Calculated properties

crystal; symmetry; theory; remark; result; observed
tetragonal Ge₂MgMn₂Sr; P4/nmm, No. 129; r2SCAN meta-GGA; -; "largest atomic magnetic moment 4.04 μ_B; μ0M 0.00 T; E(lowest non-FM order) − E(FM) -270 meV per magnetic atom"; -
orthorhombic C₂NiSc₂; Cmcm, No. 63; r2SCAN meta-GGA; -; "largest atomic magnetic moment 0.48 μ_B; μ0M 0.00 T; Fermi-level spin polarization magnitude 0.0 %; E(lowest non-FM order) − E(FM) -3 meV per magnetic atom"; -
monoclinic Cl₂O₄PaU; P2₁/m, No. 11; r²SCAN+rVV10; the magnetic order is undecided; "largest atomic magnetic moment 0.84 μ_B; μ0M 0.08 T; E(lowest non-FM order) − E(FM) 0.0 meV per magnetic atom"; -
O₂V(M1); -; DFT (PBE); -; "largest atomic magnetic moment 0.81 μ_B; μ0M 0.39 T; Fermi-level spin polarization magnitude 100 %; E(lowest non-FM order) − E(FM) 19 meV per magnetic atom"; -
orthorhombic CoHf₄P; Fdd2, No. 43; r2SCAN meta-GGA; -; "largest atomic magnetic moment 1.21 μ_B; μ0M 0.00 T; Fermi-level spin polarization magnitude 0.0 %; E(lowest non-FM order) − E(FM) -91 meV per magnetic atom"; -
Li3FePtO5; C2/m; r²SCAN+U; -; "largest atomic magnetic moment 3.98 μ_B; μ0M 0.00 T; E(lowest non-FM order) − E(FM) -1 meV per magnetic atom"; -
orthorhombic BaFeO₃; Cmcm, No. 63; r²SCAN+U; -; "largest atomic magnetic moment 3.05 μ_B; μ0M 0.00 T; E(lowest non-FM order) − E(FM) -105 meV per magnetic atom"; BaFeO3 (cubic perovskite, Pm-3m): saturation moment per atom = 0.7 μB (powder, in a saturating field, magnetisation)
BaAgO2; P4/mmm; r2SCAN meta-GGA; the magnetic order is undecided; "largest atomic magnetic moment 0.10 μ_B; μ0M 0.02 T; Fermi-level spin polarization magnitude 75 %; E(lowest non-FM order) − E(FM) 3 meV per magnetic atom"; -
K2TcF6; P-3m1; r²SCAN+rVV10; -; "largest atomic magnetic moment 1.72 μ_B; μ0M 0.00 T; E(lowest non-FM order) − E(FM) -2 meV per magnetic atom"; -
trigonal Gd₂O₂Se; P3̄m1, No. 164; r2SCAN meta-GGA; -; "largest atomic magnetic moment 6.86 μ_B; μ0M 0.00 T; E(lowest non-FM order) − E(FM) -5 meV per magnetic atom"; -
orthorhombic BrCa₂MnO₃; Cmcm, No. 63; DFT (PBE); -; "largest atomic magnetic moment 3.10 μ_B; μ0M 0.00 T; E(lowest non-FM order) − E(FM) -4 meV per magnetic atom"; -
orthorhombic Ni₁₉O₂₁; Immm, No. 71; r²SCAN+U; the magnetic order is undecided; "largest atomic magnetic moment 1.76 μ_B; μ0M 0.00 T; Fermi-level spin polarization magnitude 72 %; E(lowest non-FM order) − E(FM) -52 meV per magnetic atom"; -